DFT results

## trigonal GaAlN2 (P3m1)
DFT (LDA) results
calculated largest E_g near the Fermi energy: 2.480 eV
calculated energy of the lowest unoccupied state relative to the highest occupied state: 2.480 eV

## Sr3ZrHf2O9 (Cmmm)
RPBE results
V/N: 14.7 Å3/atom

## δ-MoN (P63mc), Sn substituting for Mo (site 2 of 2), 12.5% Sn
TPSS results
DOS near E_F (about ±0.4 eV): 0.505 states/eV per atom

## rhombohedral Al4C3 (R-3m)
DFT (LDA) results
a-axis lattice constant: 3.312 Å
c: 24.77 Å
density: 3.048 g cm⁻³
nearest-neighbor distance averaged over all atoms: 1.950 Å
shortest interatomic distance d_min: 1.904 Å
measured: a = 3.33, c = 24.89 Å (X-ray diffraction), density 2.95 g/cm³ (D71)

## ScNbN2Br2, atomically thin sheet
DFT-r2SCAN results
remark: doubtful
valence band maximum below the vacuum level: 7.15 eV

## orthorhombic CdHgS2 (Pmn21), (100) facet, 8.5 Å film
HSE06@PBE results
calculated energy band gap: 2.20 eV

## monoclinic ScTaO4 (P21)
DFT-PBEsol results
E_form: -3.28 eV/atom

## monoclinic Ti4Ni4SiGe3 (Pm)
SevenNet-l3i5 (machine-learned potential) results
E_form: -0.75 eV/atom

## Si-II, (001) facet, 8.6 Å film
DFT (LDA) results
WF: 4.88 eV
measured: Si (Fd-3m): work function 4.85 eV (single crystal, (001) face, 2x1 reconstructed clean surface)

## rhombohedral SiSn (R3m), neutral missing Si atom (next to 1 Si and 3 Sn), 32-atom cell
DFT-PBE results
DOS near E_F (about ±0.4 eV): 0.212 states/eV per atom

## hexagonal K6MnO4 (P63mc), neutral missing O atom (8-fold site), 44-atom cell
DFT-r2SCAN results
total spin moment m_s of the cell: 20 Bohr magnetons
highest spin moment of any atom: 3.804 Bohr magnetons

## monoclinic Ge3Si3N8 (Pm), neutral missing N atom (site 4 of 8), 28-atom cell, from the pure elements
DFT-r2SCAN results
remark: doubtful: it includes the strain energy of another functional's geometry
E_f: 4.95 eV

## tetragonal V2CoNiSi2 (P-4m2), neutral antisite Si on the Ni sublattice, 24-atom cell
DFT-PBE results
mean outward relaxation of the nearest neighbours around the defect: 0.023 Å
maximum change in position of a host atom: 0.048 Å

## ScGa2AlO6 (R3)
DFT-PBE results
E_form: -2.49 eV/atom

## orthorhombic Si2CGe (Pmn21), (100) facet, 10.1 Å film
DFT-PBE results
calculated minimum vertical band gap: 0.724 eV

## tetragonal CoCu2Ti (P4mm)
DFT-PBEsol results
mean Fermi velocity ⟨v_F⟩: 2.829 10⁵ m/s

## m-HfO2, (010) facet, 5.2 Å film
DFT-PBEsol results
valence band maximum below the vacuum level: 3.89 eV

## orthorhombic Mg2Zn3O5 (Imm2), neutral missing O atom (site 2 of 3), 30-atom cell
HSE06@PBE results
calculated largest E_g near the Fermi energy: 2.602 eV
calculated energy of the lowest unoccupied state relative to the highest occupied state: 2.602 eV
measured: Zn0.6Mg0.4O (alloy, wurtzite, P63mc): optical gap 4.35 eV (film, 298 K, direct-gap plot, excitonic edge, barrier layer, optical transmittance)

## tetragonal NbN (I41md), (110) facet, 5.1 Å film
DFT-PBE results
remark: doubtful: the gap is so narrow that the bands may be crossed or inverted
calculated energy band gap: 0.13 eV
measured: bulk NbN (δ, cubic, Fm-3m): band gap 0 eV (a metal, no gap)

## hieratite (K2SiF6), (110) facet, 8.6 Å film
DFT-r2SCAN results
nearest-neighbor distance averaged over all atoms: 1.931 Å
distance between the top and bottom atomic planes of the slab: 7.916 Å
shortest interatomic distance d_min: 1.672 Å

## rhombohedral KZn2BO3Cl2 (R32), Se substituting for Cl, 1 in 8
DFT-PBE results
total spin moment m_s of the cell: 1 Bohr magnetons
highest spin moment of any atom: 0.827 Bohr magnetons

## InAlO3 (P63/mmc)
DFT-r2SCAN results
V/N: 10.9 Å3/atom

## TaB (Cmcm), (001) surface, 4.7 Å film
DFT-PBE results
remark: doubtful: it includes the strain energy of another functional's geometry
surface formation energy: 3.55 J/m^2

## TiNbAl6 (C2/m), In substituting for Al (next to 8 Al, 1 Nb and 3 Ti), 1 in 18
r2SCAN+D3(BJ) results
DOS near E_F (about ±0.4 eV): 0.299 states/eV per atom

## hexagonal BAs (P63/mmc), atomically thin sheet, 2 layers
DFT-HSE06 results
calculated energy band gap: 0.59 eV
measured: bulk BAs (cubic (zinc blende), F-43m): band gap 1.82 eV (single crystal, 300 K, UV-visible absorption)

## LuBi, (001)-oriented film, about 12 Å thick
WC results
calculated energy band gap: 0.00 eV

## trigonal TiSn2S3Se3 (P3m1), neutral antisite Se on the S sublattice (site 2 of 3), 36-atom cell, from the pure elements
DFT-PBEsol results
remark: doubtful: it includes the strain energy of another functional's geometry
E_f: 0.23 eV

## rhombohedral Sc4AlGa3O12 (R3)
DFT-PBEsol results
remark: doubtful: the cell and its end members may not have kept one structure
formation energy referenced to the R32 phases of ScGaO3 and ScAlO3: 0.033 meV atom⁻¹

## monoclinic Pb6S5Se (P2/m), Ge substituting for Pb (site 1 of 4), 1 in 12
optB88-vdW results
remark: doubtful: it includes the strain energy of another functional's geometry
energy of substitution: 0.90 eV

## VO2, (100)-oriented film, about 9 Å thick
RPBE results
net magnetic moment μ: 0.33 μ_B/atom

## HfTiO4 (Pmc21), neutral Hf vacancy, 24-atom cell, from the pure elements
DFT-PBEsol results
E_f: 14.85 eV

## orthorhombic Cs2Rb3KBr6 (Cmmm)
DFT-r2SCAN results
B_0: 17 GPa